First-principles data

Within HSE06, a sheet of MoS2 (-0.8% uniaxial strain in its plane, at right angles to a shortest lattice vector) is found to have an ionisation energy of 6.33 eV.
InN in F-43m was studied in r2SCAN+D3(BJ), where its cell volume per atom equals 15.5 Å³/atom. Experiment gives InN (P63mc) a volume of 15.39 Å³/atom (diffraction).
Within r2SCAN0, S1 Te1 Zn2 in No. 156 is found to have a theoretical electronic band gap of 2.25 eV. Measurements on ZnS0.5Te0.5 (alloy) find a band gap of 2.36 eV.
Within PBE, Cr1 Mo5 N8 Ti2 in No. 156 (under biaxial strain of +1% in the (0001) plane) is found to have a density of electronic states g(E) within roughly 0.4 eV on either side of the Fermi level of 0.559 states/eV per atom, an E(ε) − E(0) of 3.615 meV atom⁻¹ and an average in-plane stress (tensile positive) of 5.897 GPa.
Within rev-vdW-DF2, PtZnO2 in P4/nmm (-0.75% biaxial strain in the (001) plane) is found to have a cell volume per atom of 12.3 Å³/atom.
Cu1 La2 Pd1 Si4 in No. 38 was studied in PET-OMat-S (machine-learned potential), where its lowest zone-center optical phonon frequency (negative if imaginary) equals 50.67 cm-1.
SrPbTi2O6 in P4/mmm was studied in LDA, where its conduction-band effective mass equals 0.61 m₀.
Within PBEsol, O5 Sn1 W1 in No. 31 (uniaxial strain ε = -1.2% along [001]) is found to have an E(ε) − E(0) of 1.137 meV atom⁻¹ and a uniaxial stress (tension positive) of -1.965 GPa.
Within PBEsol, As2 Ga4 P1 Sb1 in No. 160 is found to have a mass density of 5.151 g/cm³, an avg. NN distance r_NN of 2.437 Å, a unit-cell edge length a of 4.044 Å, a unit-cell parameter c of 39.71 Å and an average distance from the Ga site to its 4 nearest neighbors of 2.480 Å.
Within PBEsol, Cs1 Nb2 O7 Sc1 in No. 123 is found to have a cell volume per atom of 14.8 Å³/atom.
Within PBEsol, Cl1 Cs1 Ge1 I2 in No. 123 is found to have a bulk modulus B of 24 GPa.
zinc dichloride (ZnCl2) in No. 166 (under an applied pressure of 1.5 GPa) was studied in PBE+D3(BJ) (remark: without LO-TO splitting), where its highest-frequency Γ mode without LO–TO splitting equals 266 cm-1.
omega-phase titanium was studied in PBE, where its average Fermi velocity equals 2.209 10⁵ m/s.
lutetium pyrosilicate (Lu2Si2O7) in No. 12 (under biaxial strain of -1% in the (010) plane) was studied in PBEsol, where its longest Si bond length in the first coordination shell equals 1.641 Å and its strain perpendicular to the (010) plane equals 1.100 %.
Within PBEsol, RuIr2NbO8 in Cmm2 is found to have a ΔH_f of -1.42 eV atom⁻¹.
BaCd3Te4 in Pm-3m was studied in MACE-MPA-0 (machine-learned potential), where its bulk modulus B equals 35 GPa.